* cubic BaF2 (Fm-3m), +1.2% uniaxial strain along [001]: PBEsol (remark: without LO-TO splitting) highest zone-center phonon 248 cm-1 [measured: unstrained BaF2 (fluorite, Fm-3m): highest zone-centre phonon = 240.9 cm⁻¹ (single crystal, 300 K, Raman spectroscopy)]
* HfSiSe (P4/nmm): PET-OMAD-S (machine-learned potential) (remark: without LO-TO splitting) highest zone-center phonon 332 cm-1
* CsCl-type LaCd, at 3 GPa: PBEsol (remark: without LO-TO splitting) highest zone-center phonon 116 cm-1
* TaSiC2 (R3m, no. 160): PBEsol (remark: without LO-TO splitting) highest zone-center phonon 720 cm-1
* TaRuN (P4/nmm, no. 129): PET-OMAD-S (machine-learned potential) (remark: without LO-TO splitting) highest zone-center phonon 588 cm-1
* AgSn3 (P-6m2, no. 187): optB88-vdW (remark: without LO-TO splitting) highest zone-center phonon 119 cm-1
* Zr2VCN2 (P-3m1): SevenNet-0 (machine-learned potential) (remark: without LO-TO splitting) highest zone-center phonon 517 cm-1
* ordered Hf0.5Zr1.5AlC (P3m1, no. 156): PBEsol (remark: without LO-TO splitting) highest zone-center phonon 593 cm-1
* rock-salt magnesium selenide: PBEsol (remark: without LO-TO splitting) highest zone-center phonon 191 cm-1
* InAuPdSn (P3m1): PBEsol (remark: without LO-TO splitting) highest zone-center phonon 200 cm-1
* CsCl-type LiAg (Pm-3m): PBEsol (remark: without LO-TO splitting) highest zone-center phonon 340 cm-1
* TiWMoAl (F-43m, no. 216): EAM (force field) (remark: without LO-TO splitting) highest zone-center phonon 282 cm-1
* InAl2NAs2 (I-4m2, no. 119): PET-OMat-S (machine-learned potential) (remark: without LO-TO splitting) highest zone-center phonon 434 cm-1
* AlBP2 (P-4m2, no. 115), at 20 GPa: PBEsol (remark: without LO-TO splitting) highest zone-center phonon 746 cm-1
* WMoSi (F-43m), on the lattice of WRuSi: PET-OMat-S (machine-learned potential) (remark: without LO-TO splitting) highest zone-center phonon 291 cm-1
* rock-salt hafnium monoboride (Fm-3m, no. 225): PBE (remark: without LO-TO splitting) highest zone-center phonon 454 cm-1
* magnesium oxide, +1% biaxial strain in the (111) plane: PBEsol (remark: without LO-TO splitting) highest zone-center phonon 378 cm-1 [measured: unstrained MgO (rocksalt, Fm-3m): highest zone-centre phonon = 396.5 cm⁻¹ (single crystal, 295 K, infrared reflectance)]
* TiMoN (I4_1md, no. 109): PET-OMat-S (machine-learned potential) (remark: without LO-TO splitting) highest zone-center phonon 611 cm-1
* ordered In0.5Sc0.5N (P-4m2, no. 115), on the lattice of InGaN2: PET-OMat-S (machine-learned potential) (remark: without LO-TO splitting) highest zone-center phonon 655 cm-1
* YNi2Si2 (I4/mmm): PBEsol (remark: without LO-TO splitting) highest zone-center phonon 404 cm-1
* alpha-quartz SiO2 (P3121), -2.4% biaxial strain in the (0001) plane: PBEsol (remark: without LO-TO splitting) highest zone-center phonon 1135 cm-1 [measured: unstrained SiO2 (P3221): highest zone-centre phonon = 1157 cm⁻¹ (1.5 K, infrared reflectivity fit)]
* MoRu2Al (Fm-3m, no. 225): PBEsol (remark: without LO-TO splitting) highest zone-center phonon 319 cm-1
* BAl2As3 (P3m1, no. 156): PBEsol (remark: without LO-TO splitting) highest zone-center phonon 628 cm-1
* B2 TiRu (Pm-3m, no. 221), -0.5% biaxial strain in the (001) plane: MACE-MPA-0 (machine-learned potential) (remark: without LO-TO splitting) highest zone-center phonon 213 cm-1